{"formula": "MoS₂ (molybdenum(IV) sulfide)", "case": "2D form, at the lattice parameters of MoSe₂", "xc": "r2SCAN", "VBM depth below vacuum [eV]": 5.83}
{"formula": "Ru (ruthenium metal)", "case": "+2.25% shear, axes [0001] and [1-100]", "xc": "EAM (force field)", "remark": "without LO-TO splitting", "highest-frequency Γ mode without LO–TO splitting [1/cm]": 317}
{"formula": "tetragonal In₂GaAl₃P₆", "sg": "#115", "case": "-2% biaxial strain parallel to (110)", "xc": "PBEsol", "(110) out-of-plane strain [%]": 2.036}
{"formula": "Fe7Mn", "sg": "P-6m2", "xc": "MEAM (force field)", "K0 [GPa]": 169}
{"formula": "Pd", "sg": "Fm-3m", "xc": "PW91", "K0 [GPa]": 167, "observed": "bulk modulus = 180.8 GPa (fcc)"}
{"formula": "monoclinic Ta₃W₂Ru₅", "sg": "#10", "case": "under an applied pressure of 8 GPa", "xc": "LDA (VWN)", "mean density of states in a window of roughly ±0.2 eV centred on EF [states/eV per atom]": 0.620}
{"formula": "hexagonal Ba₅Bi₃", "sg": "#193", "case": "+2% axial strain along [1-100] at fixed cross-section", "xc": "WC", "theoretical bandgap [eV]": 0.00}
{"formula": "monoclinic Ca₃Mn₂Zn₂As₄", "sg": "#12", "xc": "PBE", "a-axis lattice constant [Å]": 7.321, "unit-cell parameter b [Å]": 4.237, "lattice parameter c [Å]": 15.48, "β (conventional cell) [°]": 90.20}
{"formula": "trigonal Na₂PO₈I", "sg": "#143", "xc": "PBEsol", "volume [Å3/atom]": 28.7}
{"formula": "hexagonal ordered Mg₀.₅Hg₀.₅Se", "sg": "#186", "xc": "PET-MAD-S 1.6 (machine-learned potential)", "formation energy [eV per atom]": -0.85}
{"formula": "B3 titanium monocarbide", "xc": "PET-OMat-S (machine-learned potential)", "vL (polycrystal) [km/s]": 7.778, "shear sound speed (polycrystalline) [km/s]": 3.674, "Debye temperature from elastic wave velocities [K]": 519.8, "observed": "TiC (Fm-3m): longitudinal speed of sound = 10.03 km/s (298 K), transverse speed of sound = 6.1 km/s (ceramic, 96% dense, pulse-echo ultrasonic), Debye temperature = 935 K (single crystal, 295 K, from elastic constants, ultrasonic coherent pulse/cw velocities along [110])"}
{"formula": "orthorhombic AuCoO₃", "sg": "#63", "xc": "PBE+U", "volume [Å3/atom]": 12.0}
{"formula": "tetragonal ZrSi₅N₈", "sg": "#82", "xc": "PBEsol", "average electron effective mass [m0]": 1.01}
{"formula": "trigonal Cu₆SeS₅", "sg": "#156", "case": "+3% shear, axes [0001] and [1-100]", "xc": "PBEsol", "mean distance to the closest neighbouring atom [Å]": 2.211, "minimum first-shell distance around S [Å]": 2.101, "longest S–neighbour distance in the first coordination sphere [Å]": 2.320}
{"formula": "MnNi3", "sg": "Pm-3m", "xc": "optB88-vdW", "volume [Å3/atom]": 11.2, "observed": "volume = 11.60 Å³/atom (diffraction)"}
{"formula": "monoclinic La₂LuScO₆", "sg": "#6", "xc": "MACE-MPA-0 (machine-learned potential)", "lowest q = 0 optical phonon frequency ν_opt (minus sign if imaginary) [1/cm]": 78.35}
{"formula": "rhombohedral double perovskite Ba₂BiTaO₆", "xc": "PBEsol", "volume [Å3/atom]": 15.6}
{"formula": "tetragonal MnAu₄", "sg": "#87", "xc": "LDA", "remark": "doubtful: it relaxed to a cell whose proportions differ from the given one's by over 8%", "volume [Å3/atom]": 16.1}
{"formula": "tetragonal WCo₂Al", "sg": "#123", "xc": "r2SCAN", "remark": "without LO-TO splitting", "highest-frequency Γ mode without LO–TO splitting [1/cm]": 368}
{"formula": "rutile (titania)", "case": "-2% biaxial strain parallel to (001)", "xc": "PET-OMat-S (machine-learned potential)", "lowest q = 0 optical phonon frequency ν_opt (minus sign if imaginary) [1/cm]": -99.25}
{"formula": "monoclinic ordered AlSe₀.₆₂₅S₀.₃₇₅", "sg": "#6", "case": "+0.8% biaxial strain parallel to (001)", "xc": "GLLB-SC", "hole conductivity effective mass (directional harmonic mean) [m0]": 0.562}
{"formula": "rhombohedral BiSb₃Se₃Te₃", "sg": "#160", "xc": "LDA (VWN)", "remark": "doubtful: the gap is so narrow that the bands may be crossed or inverted", "theoretical minimum vertical band gap [eV]": 0.130}
{"formula": "monoclinic ordered Zr₀.₅Hf₀.₅O₂", "sg": "#11", "case": "under an applied pressure of 6 GPa", "xc": "MACE-MPA-0 (machine-learned potential)", "volume [Å3/atom]": 11.2}
{"formula": "orthorhombic ordered GaP₀.₂₅As₀.₇₅", "sg": "#38", "case": "at the lattice parameters of Al₄PAs₃", "xc": "SevenNet-0 (machine-learned potential)", "K0 [GPa]": 66}